First-principles data

- beta-Nb2C: DFT (PBEsol) ρ(300 K) 34 μΩ·cm; vs measured: Nb2C (hcp, P63/mmc): resistivity = 65 μΩ cm (298 K)
- A15 Mo3Ir, uniaxial strain ε = +2% along [111]: hybrid DFT (HSE06) computed bandgap energy 0.0 eV; vs measured: unstrained Mo3Ir (Pm-3n): band gap = 0 eV (a metal, no gap)
- NiSnO3 [R-3, no. 148], uniaxial strain ε = -0.75% along [11-20]: DFT (r2SCAN) min. optical phonon freq. at Γ (imag. as negative) 148.3 cm⁻¹
- Ga7P2As3Sb2 [R3m, no. 160]: GFN1-xTB (tight binding) incompressibility 59 GPa
- Al3PAs2 [I-4m2, no. 119]: DFT (LDA) (remark: doubtful) m_e* 0.31 m_e
- MgCd4Se5 [R3m, no. 160]: hybrid DFT (HSE06) computed minimum vertical band gap 1.726 eV
- Zr2CuAs4 [P-4m2, no. 115]: MACE-MPA-0 (machine-learned potential) Voigt–Reuss–Hill shear modulus 58.64 GPa, E_VRH 151.2 GPa, c11 214.3 GPa, c12 85.90 GPa, c13 91.27 GPa, c33 135.9 GPa
- In2ZrF6 [P-3m1, no. 164], (0001) plane strained biaxially by -3.6%: hybrid DFT (HSE06) computed bandgap energy 3.7 eV